First-principles data

Ba2La2Ag2SeS5 [Cm] by SevenNet-0 (machine-learned potential) -> average volume per atom 27.5 Å^3/atom
trigonal CdO [P3m1, trigonal] by r2SCAN+D3(BJ) -> average volume per atom 16.1 Å^3/atom [measured: CdO (Fm-3m): volume = 12.94 Å³/atom (diffraction)]
double perovskite LiBa$_{2}$ReO$_{6}$ by r2SCAN meta-GGA -> average volume per atom 13.4 Å^3/atom
rhombohedral InGa$_{4}$P$_{3}$Sb$_{2}$ [R3m, rhombohedral], under biaxial strain of -1.5% in the (0001) plane by DFT (PBEsol) -> average volume per atom 23.9 Å^3/atom
L12 Pt$_{3}$Ag [Pm$\bar{3}$m, cubic], uniaxial strain ∥ [001]: +0.8% by HSE06 hybrid DFT -> average volume per atom 15.6 Å^3/atom [measured: unstrained Pt3Ag (Pm-3m): volume = 14.83 Å³/atom (diffraction)]
ZnSiS3 [R-3] by DFT (PBEsol) -> average volume per atom 17.8 Å^3/atom
Ag2Cu3Zn [P4/mmm] by r2SCAN+rVV10 -> average volume per atom 13.5 Å^3/atom
rhombohedral Pb$_{5}$SSe$_{3}$Te [R3m, rhombohedral] by SevenNet-l3i5 (machine-learned potential) -> average volume per atom 30.5 Å^3/atom
Pd2AuSn2 [C2/m] by HSE06 hybrid DFT -> average volume per atom 19.7 Å^3/atom
ZrMoS4 [Cm] by rVV10 -> average volume per atom 20.3 Å^3/atom
orthorhombic ZrTa$_{2}$C [Cmmm, orthorhombic], under biaxial strain of -1% in the (001) plane by HSE06 hybrid DFT -> average volume per atom 15.9 Å^3/atom
orthorhombic HgTa$_{2}$O$_{6}$ [Imm2, orthorhombic] by r2SCAN meta-GGA -> average volume per atom 13.1 Å^3/atom
NS2O [P-1], at 6 GPa by r2SCAN+D3(BJ) -> average volume per atom 14.5 Å^3/atom
Hg2Zn3S3Se2 [R3m] by Stillinger-Weber (force field) -> average volume per atom 22.9 Å^3/atom
cubic PtAg$_{3}$ [Pm$\bar{3}$m, cubic], uniaxial strain ∥ [001]: +1% by rSCAN -> average volume per atom 16.7 Å^3/atom
Hf8Rh2AgAu [I4/mmm] by r2SCAN-L -> average volume per atom 19.6 Å^3/atom